formula, symmetry, system, functional, average volume per atom [Å³/atom], experiment
OV, "P-6m2, hexagonal", -, r2SCAN+U, 10.1, OV (Fm-3m): volume 8.57 Å³/atom (diffraction)
Li2PtS2, "Immm, orthorhombic", -, r2SCAN+D4, 18.0, -
Ba3P4Tl2, "C2/c, monoclinic", -, r2SCAN, 31.1, -
CsKPb2F6, P4/mmm, -, PBE, 23.2, -
Hf3Fe4Si4, Immm, no spin, PBE, 14.0, -
Bi2Cs2Se6Th, "P-31m, trigonal", -, r2SCAN+rVV10, 36.5, -
F3KV, "P6_3/mmc, hexagonal", -, r2SCAN+U, 15.4, F3KV (Pm-3m): volume 14.10 Å³/atom (diffraction)
K2PtBr4, P4/mmm, -, r2SCAN, 34.0, -
CoMnS2, "P6_3mc, hexagonal", -, r2SCAN, 19.6, -
Cl2FTi, "P4_2/mmc, tetragonal", -, HSE06+D3, 20.0, -
CaTaF7, Imma, -, HSE06, 22.7, -
BeF6Pd, "R-3, rhombohedral", -, r2SCAN, 10.0, -
ScAl3P4, P-43m, -, r2SCAN, 21.9, -
F3Hg3O2Tl, "Cm, monoclinic", -, r2SCAN+rVV10, 16.4, -
AlGaTe5, "I-4, tetragonal", -, r2SCAN, 33.0, -
O7Sc2Zr2, "Cmm2, orthorhombic", -, r2SCAN, 12.2, -